DFT results

At the DFT (r2SCAN) level, anti-CdCl2-type Y₂C ((101̄0) in-plane biaxial strain of +1.5%) shows a c lattice constant of 18.64 Å, a theoretical density of 4.436 g/cm^3, a mean NN distance of 2.478 Å, a smallest first-neighbour distance of carbon of 2.478 Å, a maximum distance from C to its first-shell neighbors of 2.505 Å and an out-of-plane strain ε⊥ for the (101̄0) orientation of -0.698 %. In the lab, unstrained Y2C (R-3m) shows a = 3.616, c = 17.965 Å.

At the DFT (r2SCAN) level, VMoNi₈ in P4/m, #83 (+1.6% [100] uniaxial strain) shows a c lattice constant of 3.462 Å, a theoretical density of 9.220 g/cm^3, a mean NN distance of 2.468 Å, a smallest first-neighbour distance of nickel of 2.455 Å, a maximum distance from Ni to its first-shell neighbors of 2.573 Å and a mean transverse normal strain of -0.581 %.

According to DFT (r2SCAN), AgCuBi in I4/mmm, #139 (-1.2% [100] uniaxial strain) has a c lattice constant of 13.04 Å, a theoretical density of 10.48 g/cm^3, a mean NN distance of 2.732 Å, a smallest first-neighbour distance of silver of 2.656 Å, a maximum distance from Ag to its first-shell neighbors of 3.163 Å and a mean transverse normal strain of 0.370 %.

At the DFT (PBEsol) level, MnPd in P4/mmm, #123 ((001) in-plane biaxial strain of +2%) (remark: not the ground state; doubtful) shows a c lattice constant of 3.282 Å. As measured, unstrained MnPd (P4/mmm) has a = 2.877, c = 3.585 Å (diffraction).

At the DFT (r2SCAN) level, BaP2HfO6 in R-3 (remark: doubtful: two programs disagree under PBEsol) shows a c lattice constant of 20.31 Å.

According to DFT (PBEsol), La3Mg4Sc in P4/mmm (remark: doubtful: the k-mesh, or the interpolation on it, may be too coarse) has a c lattice constant of 15.54 Å.

According to DFT (r2SCAN), Zr₄PtCu in I422, #97 ((100) in-plane biaxial strain of -1%) has a c lattice constant of 5.232 Å, a theoretical density of 8.844 g/cm^3, a mean NN distance of 2.753 Å, a smallest first-neighbour distance of copper of 2.616 Å, a maximum distance from Cu to its first-shell neighbors of 2.854 Å and an out-of-plane strain ε⊥ for the (100) orientation of 1.278 %.

According to DFT (PBEsol), LaMnIn₅ in P4/mmm, #123 ((100) in-plane biaxial strain of -0.5%) has a c lattice constant of 7.564 Å, a theoretical density of 7.759 g/cm^3, a mean NN distance of 2.903 Å, a smallest first-neighbour distance of manganese of 2.746 Å, a maximum distance from Mn to its first-shell neighbors of 2.761 Å and an out-of-plane strain ε⊥ for the (100) orientation of 0.313 %.

According to DFT (r2SCAN), KRhF₆ in R3̄, #148 ((101̄0) in-plane biaxial strain of -2%) has a c lattice constant of 7.056 Å, a theoretical density of 3.860 g/cm^3, a mean NN distance of 1.983 Å, a smallest first-neighbour distance of potassium of 2.768 Å, a maximum distance from K to its first-shell neighbors of 2.892 Å and an out-of-plane strain ε⊥ for the (101̄0) orientation of 1.524 %. In experiments on unstrained KRhF6 (R-3), c = 7.36 Å (powder XRD).

At the r²SCAN+D3(BJ) level, CuOCl in Pna2₁, #33 (remark: doubtful) shows a c lattice constant of 11.28 Å.

According to DFT (r2SCAN), hexagonal Ni₃N ((101̄0) in-plane biaxial strain of +1%) has a c lattice constant of 4.284 Å, a theoretical density of 8.145 g/cm^3, a mean NN distance of 1.865 Å, a smallest first-neighbour distance of nickel of 1.865 Å, a maximum distance from Ni to its first-shell neighbors of 1.875 Å and an out-of-plane strain ε⊥ for the (101̄0) orientation of -1.058 %. As measured, unstrained Ni3N (P6322) has a = 4.622, c = 4.306 Å. As measured, unstrained Ni3N (hexagonal, P6322) has a density of 7.66 g/cm³.

According to DFT (r2SCAN), BaAgAlF₆ in P312, #149 (under 6 GPa pressure) (remark: doubtful: two programs disagree under PBEsol) has a c lattice constant of 4.705 Å.

According to DFT (r2SCAN), Pd₂In₃ in P3̄m1, #164 ((101̄0) in-plane biaxial strain of -1%) has a c lattice constant of 5.513 Å, a theoretical density of 9.323 g/cm^3, a mean NN distance of 2.735 Å, a smallest first-neighbour distance of palladium of 2.732 Å, a maximum distance from Pd to its first-shell neighbors of 3.139 Å and an out-of-plane strain ε⊥ for the (101̄0) orientation of 0.970 %. Experiment gives unstrained Pd2In3 (D5_13, P-3m1) a = 4.52, c = 5.49 Å.

According to hybrid DFT (HSE06), Ba6MoWO12 in R-3 (+2% biaxial strain in the (10-10) plane) has a c lattice constant of 12.28 Å, a theoretical density of 5.762 g/cm^3, a mean NN distance of 2.146 Å, a smallest first-neighbour distance of barium of 2.618 Å, a maximum distance from Ba to its first-shell neighbors of 2.856 Å and an out-of-plane strain ε⊥ for the (101̄0) orientation of -1.976 %.

According to r²SCAN+D3(BJ), Zr₂NbSe₂Te₄ in P3m1, #156 (remark: doubtful) has a c lattice constant of 19.77 Å.

At the hybrid DFT (HSE06) level, RbYbSe2 in R-3m shows a c lattice constant of 23.81 Å and a theoretical density of 5.841 g/cm^3. Experimentally, it has a = 4.137, c = 23.643 Å (single crystal, 200 K, single-crystal X-ray diffraction).